DFT results

According to HSE06, a substitutional antimony impurity at the selenium site in Ba₃InSe₄Br (space group #69) (1 in 16) has a theoretical widest gap near the Fermi level of 1.163 eV, a theoretical gap between filled and empty levels of 1.163 eV, a net spin moment of the cell of 1 μB and a largest spin moment on one atom of 0.293 μB. According to vdW-DF3-opt2, a substitutional lithium impurity at the nickel site in Ni₃Sn (space group #194) (1 in 18) has a density of states within about 0.4 eV of the Fermi level of 0.752 states/eV per atom. According to PBEsol, the (100) TaMo₁₀ surface (space group #12) (5.6 Å film) has a density of states within about 0.2 eV of the Fermi level of 1.065 states/eV per atom. According to HSE06, Lu₂TaNbO₈ (space group #5) has a formation energy of -3.35 eV/atom. According to r2SCAN+rVV10, RbK₃Na₂As₂ (space group #156) has a hole mass (harmonic mean over directions) of 0.934 m_e. At the PBEsol level, CuInSTe (space group #9) shows a shear modulus (Hill average) of 23.48 GPa, a Young's modulus (Hill average) of 62.51 GPa, a Poisson's ratio (Hill average) of 0.331, a longitudinal speed of sound in a polycrystal of 4.051 km/s and a transverse speed of sound in a polycrystal of 2.035 km/s. According to r2SCAN, BaCa₂Au₂ (space group #139) has a density of states within about 0.4 eV of the Fermi level of 0.703 states/eV per atom. At the HSE12s level, BaSrRhO₃ (space group #12) shows a theoretical band gap of 0.00 eV. According to vdW-DF2, the (110) surface of YSc2Cu (space group Cmcm) (8.5 Å film) has a density of states within about 0.2 eV of the Fermi level of 1.423 states/eV per atom. According to PBEsol, ScZnGaO₄ (space group #74) has a theoretical widest gap near the Fermi level of 2.686 eV and a theoretical gap between filled and empty levels of 2.686 eV. At the r2SCAN level, the (010) surface of Y4CuIn (space group P21/m) (13.9 Å film) shows a mean distance to the nearest neighbour of 2.943 Å, a distance between the film's outermost nuclei of 13.79 Å and a shortest distance between two atoms of 2.765 Å. According to WC, Sc2Ti2Sn2N (space group I4/mmm) has a volume of 18.1 Å³/atom. According to r2SCAN, C substituting for Se (site 1 of 2) in Pd3CuSe6 (space group R3) (1 in 24) has a substitution energy of 4.08 eV. According to HSE03, rock salt titanium(III) nitride has a density of states within about 0.4 eV of the Fermi level of 0.348 states/eV per atom. According to PBEsol, MgS (space group Cmc21) has a volume of 22.5 Å³/atom. Experiment gives MgS (Fm-3m) a volume of 17.61 Å³/atom (diffraction). According to PBEsol, ordered Sc₄.₅In₁.₅N (space group #164) has a density of states within about 0.4 eV of the Fermi level of 0.787 states/eV per atom. At the PBEsol level, C15 LaCo2 (space group Fd-3m) shows a density of states within about 0.4 eV of the Fermi level of 1.488 states/eV per atom, a highest zone-centre vibration of the computed cell of 222.3 cm⁻¹ and a largest spin moment on one atom of 0.179 μB. According to r2SCAN, C1b MnPtSn has a volume of 19.9 Å³/atom. As measured, it has a volume of 20.47 Å³/atom (diffraction). According to r2SCAN, a substitutional chromium impurity at the molybdenum site (site 4 of 5) in TiNbMo₅ (space group #42) (10% Cr) has a density of states within about 0.4 eV of the Fermi level of 0.791 states/eV per atom. At the PBEsol level, Co substituting for Pd in SmPdP (space group P63/mmc) (1 in 8) (remark: doubtful) shows a substitution energy of 0.77 eV. According to PBEsol, the (112̄0) Cd₃ZnS₃Te surface (space group #160) (8.3 Å film) has an ionization potential of 6.05 eV. At the HSEsol+SOC level, the (110) RuPt₂Ni₂Al₅ surface (space group #99) (6.4 Å film) shows a theoretical band gap of 0.00 eV. At the PET-MAD-S 1.6 (machine-learned potential) level, the (110) surface of TiTaWRu (space group P4mm) (13.3 Å film) shows a surface energy of 2.99 J/m2. According to HSE06, a substitutional phosphorus impurity at the bismuth site in Bi₂Se₃O₁₀ (space group #15) (1 in 4) has a lattice constant a of 17.18 Å, a lattice constant b of 7.546 Å, a lattice constant c of 8.312 Å and a change in volume per atom of 3.370 %.